| Compound | Space group | System | expt. | Theory | Remark | Result |
|---|---|---|---|---|---|---|
| Nb3B4 | C2/m | Ag-for-Nb substitution (12-fold site), 1 out of 15 | - | r²SCAN | - | density of states within about 0.4 eV of the Fermi energy 0.232 states/eV per atom |
| HfMoCN | P31m | - | - | r2SCAN+rVV10 | - | density of states within about 0.4 eV of the Fermi energy 0.413 states/eV per atom |
| HfTe2 | P63mc | - | - | DFT-LDA | doubtful | density of states within about 0.4 eV of the Fermi energy 0.246 states/eV per atom |
| NbVMo2 | Fm-3m | (110) facet, film 8.8 angstroms in thickness | - | HISS+SOC | - | calculated bandgap energy 0.00 eV |
| InSb2S4F | - | Ge substituting for Sb (5-fold site) in a sheet, 1 in 8 | - | GGA-PBEsol | - | total spin magnetic moment of the cell 1 μB; largest atomic spin magnetic moment 0.193 μB |
| YZrCo2 | P4/mmm | (110) facet, film 6.8 angstroms in thickness | - | HSE | doubtful | work function Φ 3.67 eV |
| Na2UF6 | P-3 | Sr-for-Na substitution (site 1 of 3), 1 out of 8 | - | GGA-PBEsol | - | unit cell dimension a 6.135 angstrom; c-axis lattice parameter 7.209 angstrom; average of the 6 shortest interatomic distances from the doping site 2.402 angstrom; lattice volume change on a per-atom basis 2.178 % |
| K2MgGeSe4 | - | thin (100)-oriented layer, roughly 12 angstroms thick, using the ordered phase's crystallographic axes, outermost selenium atoms replaced by tellurium | - | HSE | - | electron affinity (EA) 3.71 eV |
| Sc3Ir2Ga4 | - | thin (001)-oriented layer, roughly 14 angstroms thick, using the ordered phase's crystallographic axes, outermost gallium atoms replaced by lead | - | GGA-PBEsol | - | work function Φ 3.86 eV |
| Ti10PdPt | C2/m | - | - | GGA-PBEsol | - | average volume per atom 15.9 Å3/atom |
| BaMgO2 | Pnma | (001) facet, film 12.0 angstroms in thickness | - | r²SCAN | - | electron affinity (EA) 1.51 eV |
| In2SSeTe | Cm | - | - | rVV10 | - | formation enthalpy -0.40 eV/atom |
| Ti3Ga | Pmmn | (100) facet, film 9.2 angstroms in thickness | - | r2SCAN+rVV10+SOC | - | density of states within about 0.2 eV of the Fermi energy 1.071 states/eV per atom |
| CaMg14Hf | P4/mmm | neutral vacancy on the Mg sublattice (site 5 of 5), 32-atom supercell, referenced to the pure elements | - | MACE-MPA-0 (machine-learned potential) | - | E_form 0.97 eV |
| CuTaO3 | C2/m | - | CuTaO3 (R-3c): band gap 2.23 eV (powder, diffuse reflectance) | M08-HX | - | calculated max. energy gap near EF 6.016 eV; calculated E_gap (HOMO-LUMO) 6.016 eV |
| Ti4Co3IrRh4 | P2/c | - | - | r²SCAN | doubtful: the cells may be in different spin or electronic states, so their differences needn't come from the stated change | E_mix (ref. TiIrRh and TiCoRh, both P2/c) 33.97 meV per atom |
| In8PoS7Se4 | Cm | dopants close together | - | MS1 | doubtful: it includes the strain energy of another functional's geometry | pair association energy (negative favors association) 0.297 eV |
| MgZr3N | Pmmm | neutral B interstitial, 30-atom cell | - | GGA-PBEsol | - | density of states within about 0.4 eV of the Fermi energy 0.568 states/eV per atom |
| L10 AuCu | P4/mmm | Ag substituting for Au, 1 in 16 | - | r2SCAN+SOC | - | density of states within about 0.4 eV of the Fermi energy 0.270 states/eV per atom |
| Mg5Pt2 | C2/c | (001) surface, 11.2 Å film | - | r2SCAN+D3(BJ)+SOC | - | density of states within about 0.2 eV of the Fermi energy 0.382 states/eV per atom |
| CsPb2F5 | I4/mmm | neutral vacancy on the F sublattice (2-fold site), 32-atom supercell, referenced to the pure elements | - | SevenNet-0 (machine-learned potential) | - | E_form 4.07 eV |
| ordered TaW0.5Mo1.5N2 | P4mm | (110) facet, film 4.2 angstroms in thickness | - | HSE | doubtful: it includes the strain energy of another functional's geometry | E_surf 2.22 J m⁻² |
| TiTaCo3Cu | R3m | - | - | optB86b-vdW | - | density of states within about 0.4 eV of the Fermi energy 1.344 states/eV per atom |
| Na2CdSnCl6 | R3 | Se-for-Cl substitution (site 1 of 2), 1 out of 24 | - | r2SCAN+D3(BJ)-ATM | doubtful: it includes the strain energy of another functional's geometry | substitutional energy 2.49 eV |
| TaMoS3Te | P2/m | 2D form, 1 layer thick | - | r2SCAN+SOC | doubtful | work function Φ 4.95 eV |
| GaAl5N5P | R3 | O-for-N substitution (site 2 of 3), 1 out of 10 | - | mBJ | - | total spin magnetic moment of the cell 1 μB; largest atomic spin magnetic moment 0.313 μB |
| LaFI2 | P63/mmc | - | - | SevenNet-0+D3(BJ) (machine-learned potential) | - | K0 20 GPa |
| Ag3ScBi2 | C2/m | - | - | GGA-PBEsol | - | calculated bandgap energy 0.00 eV |
| Ba2SrS3 | P-3m1 | (10-10) facet, film 3.8 angstroms in thickness | - | GGA-PBEsol | - | electron affinity (EA) 2.01 eV |
| In3Au2SbP4 | Cm | - | - | MACE-MPA-0 (machine-learned potential) | - | modulus of rigidity (Hill average) 19.38 GPa; isotropic Young's modulus in the Voigt–Reuss–Hill (VRH) scheme 52.76 GPa; highest Gamma-point phonon wavenumber of the calculated cell 225.3 cm-1; Poisson's ratio (Voigt–Reuss–Hill average) 0.361; longitudinal sound velocity vl (polycrystalline) 3.391 km/s; speed of sound (shear waves, polycrystal) 1.582 km/s |
| Cu3BiSe4 | Pmn21 | Cd-for-Cu substitution (site 1 of 2), 1 out of 12 | - | r²SCAN | - | substitutional energy -0.77 eV |
| Zn6S2SeTe3 | Cm | neutral Se-on-Te antisite (site 2 of 3), 36-atom cell | - | r2SCAN+D4 | - | calculated max. energy gap near EF 1.173 eV; calculated E_gap (HOMO-LUMO) 1.173 eV |